Computed values

1. YAu2Si2 in I4/mmm: DFT (PBEsol) formation energy from the elements -0.65 eV per atom
2. As$_{4}$BrO$_{6}$Tl in P6/mmm: rev-vdW-DF2 formation energy from the elements -1.20 eV per atom
3. HgSnYb in P$\bar{6}$2m: DFT (r2SCAN) formation energy from the elements -0.53 eV per atom
4. AcTe$_{3}$ in Cmcm: r2SCAN+rVV10 formation energy from the elements -1.25 eV per atom
5. CPTh$_{2}$ in R$\bar{3}$m: DFT (r2SCAN) formation energy from the elements -1.08 eV per atom
6. HgTaS2 in Pbcm: rev-vdW-DF2 formation energy from the elements -0.86 eV per atom
7. Cu$_{2}$SnTe$_{3}$ in Imm2: r2SCAN+rVV10 formation energy from the elements -0.15 eV per atom; vs measured: Cu2SnTe3 (phase not stated): formation enthalpy -118.7 kJ/mol, or -0.205 eV/atom (298 K, EMF)
8. ordered KTa$_{0.5}$Nb$_{0.5}$O$_{3}$ in R3m: DFT (PBEsol) formation energy from the elements -2.67 eV per atom
9. BaHgO$_{2}$ in Pnnm: r2SCAN+rVV10 formation energy from the elements -1.76 eV per atom
10. CaH$_{6}$KRh in F$\bar{4}$3m: DFT-LDA formation energy from the elements -0.61 eV per atom
11. K3SbSe3S in Cc: r2SCAN+rVV10 formation energy from the elements -1.04 eV per atom
12. AcTe2Se in Cmcm, no spin: r2SCAN+rVV10 formation energy from the elements -1.47 eV per atom
13. Cu$_{2}$ZnZr$_{2}$ in P4/mbm: DFT (r2SCAN) formation energy from the elements -0.19 eV per atom
14. Cu$_{2}$K$_{4}$Te$_{5}$ in Imm2: DFT (r2SCAN) formation energy from the elements -0.76 eV per atom
15. SrCdGeSe4 in Ama2: r2SCAN+rVV10 formation energy from the elements -1.05 eV per atom
16. Br$_{2}$SY$_{2}$ in R$\bar{3}$m: r2SCAN+rVV10 formation energy from the elements -2.13 eV per atom
17. RbK2Si3B2O10Cl in P1: DFT (r2SCAN) formation energy from the elements -2.72 eV per atom
18. Na$_{2}$O$_{20}$PSi$_{2}$Sr$_{2}$Ti$_{4}$V in Pc: DFT (r2SCAN) formation energy from the elements -3.03 eV per atom
19. Cr$_{3}$Li$_{4}$MoO$_{8}$ in R$\bar{3}$m: r2SCAN+U formation energy from the elements -2.31 eV per atom
20. MgGaSn in F-43m: DFT (PBEsol) formation energy from the elements 0.04 eV per atom
21. Pb6Sn(CO3)7 in R3: DFT (r2SCAN) formation energy from the elements -1.46 eV per atom
22. C$_{2}$N$_{2}$S$_{3}$Zr in C2/m: r2SCAN+rVV10 formation energy from the elements -0.38 eV per atom
23. AgReZr$_{2}$ in P4/mmm: DFT (r2SCAN) formation energy from the elements -0.21 eV per atom
24. IrMnRhSi in R$\bar{3}$m: DFT (PBE) formation energy from the elements -0.45 eV per atom
25. hexagonal La$_{2}$O$_{3}$ in P$\bar{3}$m1: DFT (r2SCAN) formation energy from the elements -3.68 eV per atom; vs measured: formation enthalpy -1794 kJ/mol (A-type)
26. LiZrTe2 in R-3m: hybrid DFT (HSE06) formation energy from the elements -1.06 eV per atom
27. Fe3AuN in Pm-3m: DFT (r2SCAN) formation energy from the elements -0.08 eV per atom
28. MgO$_{5}$SrTb$_{2}$ in Immm: DFT (r2SCAN) formation energy from the elements -3.42 eV per atom
29. H$_{2}$MoTa$_{2}$ in C2: DFT (PBEsol) formation energy from the elements -0.15 eV per atom
30. Mg$_{2}$Y in Fd$\bar{3}$m: DFT (r2SCAN) formation energy from the elements -0.11 eV per atom; vs measured: Mg2Y (P63/mmc): formation enthalpy -36.01 kJ/mol (calorimetry)
31. CdP$_{2}$PbSe$_{6}$ in P$\bar{1}$: DFT (r2SCAN) formation energy from the elements -0.40 eV per atom
32. Sn(NH3)Br2 in Cm: r2SCAN+rVV10 formation energy from the elements -0.62 eV per atom; vs measured: Sn(NH3)Br2 (phase not stated): formation enthalpy -384 kJ/mol (single crystal)